DFT results

When Cd3 Ga1 (R-3m) is calculated with GGA-PBE, the calculated E_g is 0.00 eV. When Ba3 O6 Sc2 (I4/mmm) is calculated with optB86b-vdW, the calculated E_g is 2.00 eV. We ran HSE06@PBE on Ba2AlTaO6 (P4/mmm) (on the lattice of Sr2AlTaO6) and found that its calculated E_g is 2.68 eV. When Ge1 Hf1 Si1 Ti1 (Pmma) is calculated with r²SCAN, the calculated E_g is 0.00 eV. As measured, Mg0.5Zn0.5O (alloy) has a band gap of 4.5 eV (film, metastable solid solution). When Mg1 O2 Zn1 (R3m) ((0001) plane strained biaxially by +1.6%, remaining dimensions unchanged) is calculated with GGA-PBE, the calculated E_g is 1.55 eV. When GeSi5 (P3m1) (at 3 GPa) is calculated with HSE, the calculated E_g is 1.07 eV. When In1 O6 Sc3 (R3) is calculated with GGA-PBE, the calculated E_g is 4.10 eV. When Ge2 Nb1 O6 Sc1 (Amm2) ((001) plane strained biaxially by -1%) is calculated with HSE, the calculated E_g is 4.01 eV. When Ca2 Cd1 O4 Zn1 (P4/mmm) is calculated with GGA-PBEsol, the calculated E_g is 0.00 eV. We ran GGA-PBE on Al2 Co2 Ti1 W1 (Pm) and found that its calculated E_g is 0.00 eV. When Ge1 Si2 (Cm) (uniaxial strain ε = +1.6% along [010]) is calculated with GGA-PBE, the calculated E_g is 0.29 eV. When unstrained GaN (wurtzite, P63mc) is measured, the band gap is 3.4 eV (at Γ). We ran HSE06@PBE on wurtzite gallium nitride (P63mc) (uniaxial strain ε = +1% along [11-20]) and found that its calculated E_g is 3.15 eV. When a 2D slab of Sb2Te3 (antimony telluride) is calculated with LDA, the calculated E_g is 0.71 eV. We ran WC on a sheet of Bi3GaSe3Te3 (on the lattice of Bi3SbSe3Te3) and found that its calculated E_g is 0.58 eV. In the lab, Sb2O3 (Fd-3m) shows a band gap of 4.2 eV (senarmontite). When α-antimony trioxide is calculated with rev-vdW-DF2, the calculated E_g is 2.92 eV. When Ge1 Si6 Sn1 (Cm) ((010) plane strained biaxially by +0.8%) is calculated with vdW-DF-cx, the calculated E_g is 0.27 eV. When Cs2 Hg2 S5 Sb2 Se1 (Cm) is calculated with HSE06@PBE, the calculated E_g is 1.84 eV. When Cd1 S2 Zn1 (P-4m2) is calculated with PBE0@PBE, the calculated E_g is 3.26 eV. When Au3 Ni1 (Pm-3m) (constrained to the Pt3Ni lattice) is calculated with GGA-PBEsol, the calculated E_g is 0.00 eV. When Ge1 Pt1 Se1 Te1 (P4/mmm) is calculated with LDA, the calculated E_g is 0.00 eV. When InGaAl4N6 (P3m1) (+0.75% biaxial strain in the (0001) plane) is calculated with HSE06@PBE, the calculated E_g is 2.65 eV. When Cs4 S5 V2 (Cm) is calculated with GGA-PBE, the calculated E_g is 0.00 eV. When a sheet of AlN is calculated with GGA-PBEsol, the calculated E_g is 2.98 eV. We ran RPBE+U on tetragonal lead titanate (P4mm) (remark: doubtful: it relaxed to a cell whose proportions differ from the given one's by over 8%) and found that its calculated E_g is 2.81 eV. Measurements on MnSiN2 (Pna21) find a band gap of 3.5 eV (powder, diffuse reflectance). When MnSiN2 (manganese silicon nitride) (Pna21) is calculated with PBE0, the calculated E_g is 4.81 eV. We ran HSE06@PBE on Ge1 N8 Sn5 (Pm) (+3% [001]/[010] shear strain) and found that its calculated E_g is 1.17 eV. We ran r²SCAN0 on Na6SiWO8 (P2) (+1% biaxial strain in the (100) plane, other dimensions held) and found that its calculated E_g is 5.56 eV. When unstrained MgSe (zincblende, F-43m) is measured, the band gap is 4.0 eV. When MgSe (magnesium selenide) (P63mc) (+1.2% [11-20]/[1-100] shear strain) is calculated with SCAN, the calculated E_g is 3.17 eV. We ran PBE0@PBE on As1 Lu3 Se3 (R3m) and found that its calculated E_g is 1.85 eV. In the lab, CdS (P63mc) shows a band gap of 2.42 eV. When rock-salt cadmium sulfide (Fm-3m) is calculated with PW91, the calculated E_g is 0.22 eV. We ran r²SCAN on Cd1 S1 Se2 Zn2 (P3m1) (at a pressure of 1 GPa) and found that its calculated E_g is 1.81 eV. We ran GGA-PBEsol on HoFe2Sn2 (I4/mmm) (on the lattice of HoRu2Sn2) and found that its calculated E_g is 0.00 eV.